Calculated properties

cubic Al4P3N (P-43m, #215)
functional: PBE+D3
remark: without LO-TO splitting
maximum zone-center phonon frequency (no LO-TO splitting): 514 cm^-1

orthorhombic Ta2O5 (Cmmm, #65)
functional: PBE
cell volume per atom: 14.1 Å^3/atom
expt.: Ta2O5 (Pmmm): volume 12.73 Å³/atom (diffraction)

rhombohedral RuAl2B6 (R-3m, #166)
functional: MACE-MPA-0 (machine-learned potential)
cell volume per atom: 8.4 Å^3/atom

trigonal MnNbP2 (P-3m1, #164)
functional: PBE
electronic density of states near the Fermi level (within about 0.2 eV): 0.577 states/eV per atom
average electron speed at the Fermi level: 3.083 10⁵ m/s
spin polarization around the Fermi energy: -12.48 %
maximum local spin moment: 2.055 Bohr magnetons

Mn2GaB (Pmn21)
functional: LDA
remark: doubtful: it includes the strain energy of another functional's geometry
ΔHf: -0.01 eV atom⁻¹

monoclinic ordered Mg0.5Zn0.5O (Cm, #8), [100] axis strained uniaxially by -3%
functional: PET-MAD-S 1.6 (machine-learned potential)
cell volume per atom: 11.7 Å^3/atom

HfZrSe4 (Pc)
functional: HSE06@PBE
theoretical band gap: 1.61 eV

InBr3, sheet
functional: BLYP
electron affinity (EA): 4.49 eV

Ge3Si (P63mc)
functional: MACE-MPA-0 (machine-learned potential)
cell volume per atom: 22.6 Å^3/atom

Zr2Ta3C5 (R-3m), -1.2% biaxial strain in the (0001) plane
functional: PBEsol
cell volume per atom: 11.4 Å^3/atom

monoclinic Bi3Sb (Pm, #6)
functional: LDA
remark: without LO-TO splitting
maximum zone-center phonon frequency (no LO-TO splitting): 126 cm^-1

rhombohedral NaCu3O2 (R-3m, #166)
functional: PBEsol
remark: doubtful
c-axis lattice parameter: 8.279 angstrom
mean distance d_avg of the 2 nearest atoms from the Na site: 2.200 angstrom

FeB2 (Pnma), -2% biaxial strain in the (010) plane
functional: GW (G₀W₀@PBE)
theoretical lowest direct band-gap energy E_dir: 0.707 eV

V2InC (P63/mmc)
functional: SevenNet-l3i5 (machine-learned potential)
ΔHf: -0.39 eV atom⁻¹

orthorhombic MnFeCo3Ni3 (Pmmm, #47)
functional: PET-OMat-S (machine-learned potential)
lowest zone-centre optic mode frequency (negative when imaginary): 150.9 cm^-1

orthorhombic ordered Ge0.5Si2Sn0.5C2 (Imm2, #44), under biaxial strain of +2% in the (001) plane
functional: MACE-MPA-0 (machine-learned potential)
cell volume per atom: 13.4 Å^3/atom